First-principles data

Formula	Space group	System	Theory	Remark	Result	expt.
BN	Fmm2	ultrathin sheet, 2 monolayers	r²SCAN	-	electron affinity χ 1.3 eV	BN (cubic, F-43m): electron affinity = -0.3 eV
Fe₂CoNi	P4/mmm	(110) facet, 6.2 Å thick	GGA-PBE	-	near-Fermi-level density of states (DOS, window half-width ≈ 0.2 eV) 0.954 states/eV per atom; spin polarization near the Fermi level -58.11 %; largest local magnetic moment (spin contribution) 2.930 μB	-
Ga₃Al₃P₂As₄	P3m1	-	GGA-PBEsol	-	cell parameter a 3.948 Å; unit cell dimension c 19.50 Å	-
monoclinic CuF2	P21/c	(001) surface, 9.4 Å film	GGA-PBE	-	theoretical band gap E_g 0.0 eV	-
ZrMo₂	I4₁/amd	neutral Zr-on-Mo antisite (Zr_Mo), 24-atom simulation cell, -0.8% equibiaxial strain parallel to (001)	optB88-vdW	-	near-Fermi-level density of states (DOS, window half-width ≈ 0.4 eV) 0.701 states/eV per atom	-
Hf₂TaSi₉C₁₂	P31m	-	GGA-PBE	-	volume 12 Å³/atom	-
strontianite (SrCO3)	Pnma	(001) surface, 8.4 Å film	GGA-PBEsol	-	surface energy 0.6 J m-2	-
rutile-type ZrO₂	-	-	r²SCAN	-	volume 13 Å³/atom	ZrO2 (P21/c): volume = 11.73 Å³/atom (298 K, diffraction)
ordered Sn₀.₂₅Si₀.₇₅	P3m1	(112̄0) facet, hydrogen-terminated film, 4.0 Å thick	GGA-PBEsol	-	valence band maximum below the vacuum level 5.5 eV	-
Sc₂Ge₂Te₅	P3̄m1	Ga substituting for Ge (Ga_Ge), 1 of 8 replaced	rev-vdW-DF2	-	cell parameter a 4.157 Å; unit cell dimension c 17.10 Å; avg. dopant–NN distance (6 neighbors) 3.000 Å; ΔV/V (per-atom volumes) -0.377 %	-
SnNbVS₆	Cm	-	r2SCAN+D3(BJ)	-	near-Fermi-level density of states (DOS, window half-width ≈ 0.4 eV) 0.317 states/eV per atom; spin polarization near the Fermi level 34.89 %; largest local magnetic moment (spin contribution) 1.247 μB	-
HfPtSi	F4̄3m	Co substituting for Pt (Co_Pt), 25% Co-doped	rSCAN	-	theoretical widest band gap in the vicinity of the Fermi level 1.149 eV; theoretical occupied-unoccupied gap 0.000 eV	-
SrPdPtAs2	P4/nmm	(110) surface, 8.9 Å film	GGA-PBEsol	-	theoretical band gap E_g 0.0 eV	-
Al4P3As	R3m	Te substituting for P (site 4 of 6), 16.7% Te	LAK	doubtful: the moment doesn't fit the electron count, so bands are partly filled on this k-mesh	net μ_spin per cell 0.511 μB; largest local magnetic moment (spin contribution) 0.040 μB	-
3C-GeC	-	-	r²SCAN	-	G_VRH 159.1 GPa; Young's modulus (Voigt–Reuss–Hill average) 375.4 GPa; C11 344.4 GPa; C12 120.8 GPa; C44 201.6 GPa; ν_VRH 0.180	-
ordered InSe₀.₅S₀.₅	P3m1	ultrathin sheet, 2 monolayers	HSE06@PBE	-	theoretical lowest direct bandgap 1.854 eV	-
Hg₂P₃Cl	C2/c	(001) facet, 3.7 Å thick	PET-OMAD-S (machine-learned potential)	-	surface energy 0.4 J m-2	-
ZrS₂	-	ultrathin sheet	r²SCAN	-	theoretical widest band gap in the vicinity of the Fermi level 1.387 eV; theoretical occupied-unoccupied gap 1.387 eV	-
InGaNSb	R3m	-	GGA-PBEsol	-	near-Fermi-level density of states (DOS, window half-width ≈ 0.2 eV) 0.241 states/eV per atom	-
WMo2S6	Cm	sheet, 2 layers	PBE+D3(BJ)	-	nearest-neighbor distance averaged over all atoms 2.401 Å; vertical height h between the lowest and highest atoms 9.179 Å; average spacing between adjacent layers 6.039 Å	-
Ga2AlN3	P3m1	neutral Al vacancy, 24-atom cell, from the pure elements	GGA-PBE	-	energy of formation 8.4 eV	-
MnNiSe₂	R3m	ultrathin sheet, 4 monolayers	rev-vdW-DF2	-	near-Fermi-level density of states (DOS, window half-width ≈ 0.2 eV) 0.525 states/eV per atom; spin polarization near the Fermi level 47.15 %; largest local magnetic moment (spin contribution) 3.185 μB	-
WGeSi	Cmmm	(100) surface, 9.3 Å film	GGA-PBE	-	surface energy 1.9 J m-2	-
BaGe₃	P6₃/mmc	(101̄1) facet, 11.5 Å thick	PBEsol+D3(BJ)	-	near-Fermi-level density of states (DOS, window half-width ≈ 0.2 eV) 0.247 states/eV per atom	-